Formula & Symmetry & System & observed & Theory & Volume per atom [Å^3/atom] \\
\hline
Cs$_{2}$PbHgF$_{6}$ & Fm$\bar{3}$m, no. 225 & - & - & r²SCANh & 20.7 \\
SrEuRh$_{4}$As$_{4}$ & P4/mmm, no. 123 & - & - & r²SCAN & 19.5 \\
Re2Os2Pt & P63/mmc & - & - & r²SCAN & 14.5 \\
NaLi$_{3}$Cl$_{4}$ & P$\bar{4}$3m, no. 215 & - & - & GGA-PBE & 23.2 \\
Mn$_{4}$Co$_{5}$Sn & R$\bar{3}$m, no. 166 & - & - & GGA-PBE & 12.3 \\
LiNiF$_{4}$ & P2$_{1}$/c, no. 14 & - & - & r²SCAN & 10.1 \\
LuMn$_{6}$Ge$_{4}$Si$_{2}$ & P6/mmm, no. 191 & - & - & GGA-PBEsol & 13.3 \\
rutile palladium(IV) oxide & - & - & - & r²SCAN & 10.7 \\
AuTaS$_{4}$ & I4/mcm, no. 140 & - & - & rev-vdW-DF2 & 18.7 \\
PbCu2O3 & Cmme & - & - & r²SCAN & 12.8 \\
Li$_{2}$NiN & P6/mmm, no. 191 & - & - & GGA-PBEsol & 10.6 \\
GaOCl & Cmcm & - & - & r²SCAN+rVV10 & 16.8 \\
Na5VO4F2 & P21 & - & - & r²SCAN & 13.1 \\
InSnTe & R$\bar{3}$m, no. 166 & - & - & r²SCAN+rVV10 & 36.0 \\
Cr2F5 & Cmmm & - & Cr2F5 (C2/c): volume = 12.87 Å³/atom (diffraction) & r²SCAN+U & 35.3 \\
thallous selenate & C2, no. 5 & - & Tl2SeO4 (Pnma): volume = 18.84 Å³/atom (291 K, diffraction) & r²SCAN+rVV10 & 18.1 \\
Cu$_{2}$HgS$_{2}$ & P2$_{1}$/c, no. 14 & spin polarization neglected & - & r²SCAN & 20.1 \\
Rb$_{3}$LuCl$_{6}$ & P2$_{1}$/c, no. 14 & - & - & r²SCAN+rVV10 & 32.4 \\
KNaV2Cl6 & P312 & - & - & r²SCAN+U & 24.8 \\
Ni$_{5}$ZnGaGe & Pmm2, no. 25 & - & - & r²SCAN & 11.4 \\
Zr$_{5}$Bi$_{3}$ & C2/c, no. 15 & - & - & GGA-PBE & 24.0 \\
LaCm$_{3}$O$_{6}$ & C2/m, no. 12 & - & - & r²SCAN & 15.4 \\
NaSnSb & P6$_{3}$mc, no. 186 & - & - & r²SCAN & 31.9 \\
Sc$_{2}$V$_{3}$Ru & R$\bar{3}$m, no. 166 & - & - & GGA-PBEsol & 15.9 \\